Calculated properties

| compound | space group | case | theory | calculated Eg (direct) [eV] | experiment |
|---|---|---|---|---|---|
| MgZn3Se2Te2 | Pm | - | HSE06 | 1.845 | - |
| ordered AlP0.2As0.8 | I-4m2 | - | HSE06 | 2.266 | - |
| Al5N2As3 | I-4m2 | - | LDA | 1.178 | - |
| Cs2KInI4 | P2/m | - | HSE06 | 3.737 | - |
| Ge3P4 | P-43m | at the lattice parameters of Si3P4 | MGGAC | 0.603 | - |
| Te2Se | P63mc | +3% axial strain in the [1-100] direction | rSCAN | 0.625 | - |
| ordered Hf0.25Zr0.75O2 | C222 | at the lattice parameters of HfTi3O8 | ωB97X | 11.18 | - |
| Ga3AlP2As2 | P3m1 | +2.4% axial strain in the [1-100] direction | HSE06 | 1.602 | - |
| Mg2HgZn3S6 | P3m1 | - | GW (G0W0@r2SCAN) | 2.184 | - |
| BaScF5 | P4/mmm | at the lattice parameters of BaYF5 | LDA | 4.351 | - |
| BeSiAs2 | I-42d | at the lattice parameters of BeSiP2 | MS-B86bl | 0.941 | - |
| Zr2SiGeO8 | I-4m2 | - | QSGW | 8.498 | - |
| ZrF4 | Fdd2 | - | LDA | 6.212 | - |
| zinc-blende AlAs | - | under +4.5% shear between [001] and [110] | LDA | 1.818 | unstrained AlAs (cubic, F-43m): smallest direct gap = 2.95 eV |
| ordered Ba0.25Ca0.75Se | P4/mmm | pressure: 8 GPa | DD-RSH-CAM | 3.014 | - |
| ordered Mg0.75Zn0.25Se | R-3m | pressure: 10 GPa | HSE06 | 2.425 | - |
| SrCa2NAs | P4/mmm | - | GLLB-SC | 1.754 | - |
| AlSiP | P3m1 | - | RS-DDH | 2.535 | - |
| wurtzite BN | - | - | PBEsol+D3(BJ) | 8.270 | BN (hexagonal (h-BN), P63/mmc): smallest direct gap = 6.45 eV (film, doped, 300 K, photocurrent excitation spectroscopy) |
| Al2BP3 | P3m1 | pressure: 6 GPa | WC | 1.402 | - |
| LiYS2 | P4/mmm | - | HSE06 | 1.375 | - |
| MgZn3Se3Te | Amm2 | -3% biaxial strain in the (001) plane | DD-r2SCANH | 2.567 | - |
| Sn7GeAs8Se8 | P2 | pressure: 2 GPa | HSE06+D3(BJ) | 1.959 | - |
| Zn6Te5S | Cm | +2% biaxial strain in the (001) plane, other dimensions held | rVV10 | 0.181 | - |